Calculations on HfHo2O2N2 [Pbam] with r²SCAN yield a K0 of 189 GPa.
With r²SCAN, we obtain for LuAgMg4S6 (lutetium silver magnesium sulfide) [Fddd] a K0 of 85 GPa.
Calculations on Pt3S2 [Immm] with r²SCAN+rVV10 yield a K0 of 166 GPa.
With r²SCAN+rVV10, we obtain for PdTl2As4Se6S2 [Cm] a K0 of 24 GPa.
Calculations on the Li-Ir-Sn compound LiIr2Sn3 [P6_3/mmc] with r²SCAN yield a K0 of 137 GPa.
With r²SCAN, we obtain for Cu3H2 [R-3c] a K0 of 150 GPa.
Calculations on Ag2NOF7 [P1] with r²SCAN+rVV10 yield a K0 of 17 GPa.
Calculations on gallium oxide [R-3] with r²SCAN yield a K0 of 213 GPa. In experiments on Ga2O3 (β, C2/m), the bulk modulus is 202 GPa.
With r²SCAN+rVV10, we obtain for PbSn3Te4 (lead tin telluride) [Pm-3m] a K0 of 46 GPa.
With r²SCAN, we obtain for ZnGeTeO6 [P42nm] a K0 of 206 GPa.
Calculations on calcite-type magnesium carbonate with r²SCAN yield a K0 of 117 GPa. As measured, MgCO3 (R-3c) has a bulk modulus of 100 GPa.
Calculations on SmRhSe3 (samarium rhodium selenide) [Pnma] with r²SCAN yield a K0 of 87 GPa.
Calculations on PdTl2As4Se8 [C2/c] with r²SCAN+rVV10 yield a K0 of 21 GPa.
Calculations on the Mg-Ag-Au compound MgAgAu14 [P4/mmm] with r²SCAN+rVV10 yield a K0 of 156 GPa.
With r²SCAN+rVV10, we obtain for GeSi2As3 [P6_3/mcm] a K0 of 37 GPa.
With r²SCAN, we obtain for Na4WO5 (sodium tungsten oxide) [P2_1/c] a K0 of 69 GPa.
With r²SCAN, we obtain for OsZnGaGe [P42nm] a K0 of 139 GPa.
With r²SCAN, we obtain for Nb17V6Tc8O16 (niobium vanadium technetium oxide) [P4mm] a K0 of 258 GPa.
With r²SCAN+U, we obtain for Cu2CdO4 [P42/mmc] a K0 of 87 GPa.
With r²SCAN, we obtain for stibiocolumbite (NbSbO4) a K0 of 72 GPa.
With r²SCAN, we obtain for Be2GeO4 [I-4] a K0 of 148 GPa.
With GGA-PBEsol, we obtain for BaAg8 [Cmcm] a K0 of 69 GPa.
With r²SCAN+rVV10, we obtain for Au3SbS3 [R3c] a K0 of 42 GPa.
With r²SCAN+rVV10, we obtain for Sc5GeTe5 [C2/m] a K0 of 60 GPa.
With r²SCAN, we obtain for Y2Ca3Te2SeS2 [R3m] a K0 of 60 GPa.
With r²SCAN, we obtain for PbPt2O6 (lead platinum oxide) [Pbcn] a K0 of 199 GPa.
With r²SCAN, we obtain for AuScTe (gold scandium telluride) [P4/nmm] a K0 of 81 GPa.
With r²SCAN, we obtain for γ-BiB3O6 [P21/c] a K0 of 135 GPa. As measured, BiB3O6 (C2) has a bulk modulus of 38 GPa (high-pressure powder XRD).
With r²SCAN, we obtain for PrNi4B (praseodymium nickel boride) [P6/mmm] a K0 of 161 GPa.
Calculations on the Ca-Pd compound CaPd5 [P6/mmm] with r²SCAN yield a K0 of 129 GPa.
Calculations on ZnCdSeS [R3m] with r²SCAN yield a K0 of 60 GPa.
Calculations on Ti3Ta3N7 [R3] with r²SCAN yield a K0 of 274 GPa.